We ran AM05 on ZrTi2NbN4 (P4/mmm) and found that its density of states within about 0.2 eV of the Fermi level is 0.410 states/eV per atom.

We ran HSE06 on NaAgZnS2 (P3m1) and found that its density is 4.221 g/cm³, its mean distance to the nearest neighbour is 2.544 Å, its lattice constant a is 4.151 Å, its lattice constant c is 6.865 Å and its mean distance from the Ag site to its 7 nearest neighbours is 2.754 Å.

We ran r²SCAN on W2NiPt (Pmmm) and found that its computed band gap is 0.0 eV.

When MoPd2Zn (I4/mmm) is calculated with HSE06, the computed band gap is 0.0 eV.

When BaGa2B2O7 (R32) is calculated with PBEsol, the mean electron mass is 0.57 electron masses.

We ran r²SCAN on BaSrAgBi (F-43m) (at 4 GPa) (remark: doubtful: the gap is so narrow that the bands may be crossed or inverted) and found that its computed band gap is 0.1 eV.

We ran PBEsol on ZnSc2Zr (P4/mmm) and found that its density of states within about 0.2 eV of the Fermi level is 1.057 states/eV per atom, its mean Fermi velocity is 2.254 10⁵ m/s, its shear modulus (Hill average) is 42.90 GPa, its Young's modulus (Hill average) is 108.8 GPa, its elastic constant C11 is 130.8 GPa and its elastic constant C12 is 41.22 GPa.

When CdSnPAs (I212121) is calculated with PET-MAD-S 1.6 (machine-learned potential), the volume is 27 Å³ per atom.

When SrZn2 (P6/mmm) is calculated with LDA, the lowest optical phonon at the zone centre (negative if imaginary) is 120.3 cm⁻¹.

When 4H-tin disulfide is calculated with PET-OMat-S+D3(BJ) (machine-learned potential) (remark: without LO-TO splitting), the top optical phonon is 358 cm⁻¹. Experimentally, SnS2 (P-3m1) has a highest zone-centre phonon of 339 cm⁻¹ (single crystal, room-temperature far-infrared reflectivity).

We ran r²SCAN on MgIn2S4 (magnesium indium sulfide) (I-4) and found that its mean electronic relative permittivity is 4.848, its long-wavelength refractive index (mean over directions) is 2.202 and its birefringence (extraordinary less ordinary index) is 0.051.

We ran PET-MAD-S 1.6 (machine-learned potential) on CsYHgF6 (P312) (+2% uniaxial strain along [0001]) and found that its energy relative to the unstrained cell is 0.447 meV/atom and its uniaxial stress, positive in tension is 0.318 GPa.

When MgCdZnSe3 (R3m) is calculated with PBEsol (remark: doubtful), the static permittivity is 10.

When MgCa2S3 (Immm) is calculated with r²SCAN, the energy of formation is -2.2 eV per atom.

We ran r²SCAN on bcc niobium and found that its lattice constant a is 3.302 Å, its density is 8.574 g/cm³, its mean distance to the nearest neighbour is 2.859 Å and its shortest distance from Nb to another atom is 2.859 Å. Experiment gives it a = 3.302 Å and a density of 8.57 g/cm³ (at STP).

When tetragonal potassium bifluoride is calculated with HISS, the computed smallest direct gap is 10.54 eV.

When VTe2 (R3m) (on the lattice of TaTe2) is calculated with PBEsol+DMFT, the largest lasting moment of a d shell in the paramagnet is 0.854 μB, the largest instantaneous moment of a d shell is 2.035 μB and the mass enhancement of the quasiparticles is 1.892.

We ran BEEF-vdW on HfZrTi2Ta4Ge4 (Amm2) and found that its volume is 18 Å³ per atom.

We ran r²SCAN on Rb2PbZnF6 (Fm-3m) and found that its lattice constant a is 8.864 Å, its density is 5.318 g/cm³ and its mean distance to the nearest neighbour is 2.288 Å.

When Zr2NiGe (P21/m) is calculated with MACE-MPA-0 (machine-learned potential) (remark: without LO-TO splitting), the top optical phonon is 214 cm⁻¹.

When VAgZn2 (P4/mmm) is calculated with r²SCAN, the density of states within about 0.2 eV of the Fermi level is 0.516 states/eV per atom, the mean Fermi velocity is 4.448 10⁵ m/s, the Drude plasma energy (mean over directions) is 4.714 eV, the Drude plasma energy (in the basal plane) is 4.982 eV, the Drude plasma energy (along c) is 4.126 eV and the resistivity times mean free path, ρλ (mean over directions) is 12.41 10⁻¹⁶ Ω m².

We ran PET-OMAD-S (machine-learned potential) on Ti3Ir2Pt (P4/mmm) and found that its elastic constant C44 is 80.04 GPa, its Poisson's ratio (Hill average) is 0.341, its longitudinal speed of sound in a polycrystal is 4.840 km/s, its transverse speed of sound in a polycrystal is 2.380 km/s and its elastic Debye temperature is 324.3 K.

When PbGeSi4 (P3m1) is calculated with PET-OMAD-S (machine-learned potential), the bulk modulus is 66 GPa.

We ran PET-MAD-S 1.6 (machine-learned potential) on c-hafnium(IV) nitride (-1.5% uniaxial strain along [110]) (remark: without LO-TO splitting) and found that its top optical phonon is 674 cm⁻¹.